Calculated properties

the gold indium chromium selenide AuInCr4Se8 [F-43m, No. 216] was studied in HSE06, where its maximum atom-resolved spin moment equals 2.970 μB.
Within rev-vdW-DF2, CrSBr [Pmmn, No. 59] (at p = 2 GPa) is found to have a maximum atom-resolved spin moment of 2.869 μB. Measurements on CrSBr (Pmmn) find an ordered moment of 3.09 μB (for Cr, at 1.8 K, by neutron diffraction, on a powder).
MnGeS2 [C2/m] was studied in LDA (VWN)+U, where its maximum atom-resolved spin moment equals 4.457 μB.
the cesium vanadium sulfide Cs4V2S5 [Cm, No. 8] (under biaxial strain of -2.4% in the (010) plane, other dimensions fixed) was studied in PBEsol, where its maximum atom-resolved spin moment equals 1.406 μB, its energy relative to the unstrained structure equals 3.101 meV/atom and its avg. in-plane stress (+ = tension) equals -0.593 GPa.
yavapaiite-type BaMoP2O8 (+2% uniaxial deformation along [001]) was studied in PBEsol, where its maximum atom-resolved spin moment equals 1.669 μB, its energy relative to the unstrained structure equals 1.212 meV/atom and its σ (uniaxial, tension positive) equals 1.597 GPa. In experiments on BaMoP2O8 (C2/m), the ordered moment is 1.42 μB (for Mo, with a calculated covalent form factor, at 1.5 K, by neutron diffraction, on a powder).
NbRe3S6Se2 [P3m1, No. 156] was studied in LDA (remark: doubtful), where its maximum atom-resolved spin moment equals 0.000 μB.
Ba6Y2Cr4O15 [C2] was studied in PBE+U, where its maximum atom-resolved spin moment equals 2.880 μB.
Within PBEsol, MnTiO3 [R3c] (at 2.5 GPa) is found to have a maximum atom-resolved spin moment of 4.315 μB. As measured, MnTiO3 (R3c) at ambient pressure has an ordered moment of 3.9 μB (for Mn, 2 K, neutron diffraction).
the sodium cobalt oxide NaCoO2 [Pmmn, No. 59] was studied in PBEsol, where its maximum atom-resolved spin moment equals 1.520 μB.
Within PBE+U, the sodium chromium oxide NaCrO2 [C2/m, No. 12] is found to have a maximum atom-resolved spin moment of 2.487 μB.
Within HSE06, CdCr2S4 thiospinel is found to have a maximum atom-resolved spin moment of 2.877 μB. In the lab, it shows an ordered moment of 3 μB (normal cubic spinel, single crystal, for Cr, 2 K, SQUID magnetometry).
Within LDA, the copper manganese oxide CuMnO2 [P-1, No. 2] is found to have a maximum atom-resolved spin moment of 3.338 μB. As measured, CuMnO2 (P-1) has an ordered moment of 3.03 μB (triclinic low-temperature crednerite (C-1 setting), for Mn, 4 K, neutron powder diffraction).
Within HSE06, the bismuth ruthenium lanthanum oxide BiRuLa2O6 [R3, No. 146] is found to have a maximum atom-resolved spin moment of 0.830 μB.
Within BLYP, the copper chromium vanadium sulfide CuCr4VS8 [F-43m, No. 216] (remark: not the ground state) is found to have a maximum atom-resolved spin moment of 2.952 μB.
An isolated sheet of vanadium sulfide VS2 (+1% equibiaxial in-plane strain) was studied in r2SCAN, where its maximum atom-resolved spin moment equals 0.948 μB, its energy relative to the unstrained structure equals 2.555 meV/atom and its average in-plane stress (tensile positive) equals 1.373 N/m.
Within LDA (VWN), an isolated sheet of CrOCl is found to have a maximum atom-resolved spin moment of 2.598 μB.